Simulation summary

revTPSS gives Mn incorporated on the Cd sublattice in monoclinic ordered Cd₀.₅Hg₀.₅S (Cm) (biaxial ε∥ = +0.8% on (101̄0), 25% Mn) a total magnetic moment per cell of 5 μB and a maximum site-projected spin moment of 4.215 μB.
PBEsol predicts that a (001)-oriented rock-salt stannous selenide surface (t_film = 12.0 Å) has an ionization potential of 4.23 eV. Experiment gives SnSe (orthorhombic (GeS-type, Pnma)) an ionisation energy of 4.92 eV ((100) face, XPS secondary cut-off).
SevenNet-0 (machine-learned potential) predicts that the neutral Cu interstitial in trigonal ordered Si₀.₅Ge₀.₅ (P3̄m1) (supercell of 36 atoms, under silicon-rich conditions) has a formation energy E_f of 0.76 eV.
PBE+D3(BJ) gives VOBr (Pmmn) a DOS near EF (about ±0.2 eV) of 0.777 states/eV per atom, a degree of spin polarisation around EF of 100 % and a maximum site-projected spin moment of 1.882 μB.
PBEsol predicts that a neutral Ge vacancy in Si2CGe (R3m) (28-atom cell) has a mean outward relaxation of the nearest neighbours around the defect of -0.362 angstrom and a max. displacement of host atoms of 0.518 angstrom.
PBE gives TbVO4 (I41/amd) a volume of 13.9 Å^3/atom. Measurements on it find a volume of 13.44 Å³/atom (diffraction).
MACE-MPA-0 (machine-learned potential) predicts that monoclinic InScGe₂O₇ (C2) (remark: doubtful: the cell is unstable against strain in DFT) has a bulk modulus of 134 GPa.
PBE+D3(BJ) predicts that a sheet of InScTe3 (Cm) (2 layers) has a calculated band gap Eg of 0.00 eV.
PBE0@PBE gives a (100)-oriented monoclinic ordered In₀.₄Ga₀.₆As surface (C2) (t_film = 18.5 Å) a calculated band gap Eg of 2.01 eV. When In0.4Ga0.6As (alloy, F-43m) is measured, the band gap is 0.9 eV (polycrystal, direct, n-type, extrapolated to 0 K, optical absorption).
PBEsol gives a (112̄0)-oriented trigonal ordered Cd₀.₅Zn₀.₅Se₀.₅Te₀.₅ surface (P3m1) (t_film = 6.4 Å) an ionization potential of 5.57 eV.
vdW-DF predicts that rhombohedral tungsten(IV) sulfide has an effective mass of electrons of 0.50 m0.
PBEsol gives a (112̄0)-oriented rhombohedral ordered AlAs₀.₅Sb₀.₅ surface (R3m) (t_film = 8.4 Å) a calculated smallest valence-to-conduction band gap at the same k-point of 1.200 eV.
PBE predicts that a neutral Te antisite on the Se site in trigonal ordered CrSe₀.₅Te₀.₅ (P3̄m1) (32-atom supercell, referenced to the pure elements) has a formation energy E_f of 0.53 eV.
PBEsol predicts that a (112̄0)-oriented rhombohedral ordered Ge₀.₅Si₀.₅C surface (R3m) (t_film = 4.7 Å) has a ⟨dNN⟩ of 1.669 angstrom, an extent of the slab's atomic coordinates along the surface normal of 3.844 angstrom and a minimum distance between any two atoms of 1.342 angstrom.
PBE gives the (101) surface of tetragonal TlSe (I4/mcm) (10.8 Å film) a CBM depth below vacuum of 4.20 eV.
PBEsol gives a neutral Te vacancy defect (site 6 of 6) in a sheet of BiSb₃Te₆ (supercell of 20 atoms) (remark: doubtful) a CBM depth below vacuum of 4.34 eV.
PBEsol gives a (110)-oriented chalcopyrite silver selenogallate surface (t_film = 4.3 Å) a surface energy of 0.35 J/m^2.
LDA gives an isolated sheet of monoclinic ordered In₀.₅Ga₀.₅Se (Cm) (3-layer-thick film) an ionization potential of 5.40 eV.
PW91 predicts that a (110)-oriented tetragonal PbSnS₂ surface (P4/mmm) (t_film = 11.8 Å) has a calculated smallest valence-to-conduction band gap at the same k-point of 1.064 eV.
AM05 gives a (110)-oriented orthorhombic NbScSi₂ surface (Pmn2₁) (t_film = 9.8 Å) a WF of 4.06 eV.
MACE-MPA-0 (machine-learned potential) predicts that a (112̄0)-oriented R8 germanium surface (H-passivated thin film, t = 17.5 Å) has an excess energy per unit surface area vs. the bulk and free H₂ molecules of 0.258 J/m^2.
rev-vdW-DF2 gives the (100) surface of SrAgSF (P4/nmm) (6.1 Å film) a CBM depth below vacuum of 3.31 eV.
r2SCAN gives Sn substituting for Tl in Li5TlIn (R3m) (1 in 4) (remark: doubtful: it includes the strain energy of another functional's geometry) a substitutional energy of -0.62 eV.
revPBE gives N incorporated on the C sublattice (site 4 of 5) in trigonal carborundum (P3m1) (1 in every 20 substituted) (remark: doubtful: it includes the strain energy of another functional's geometry) a substitutional energy of -0.07 eV.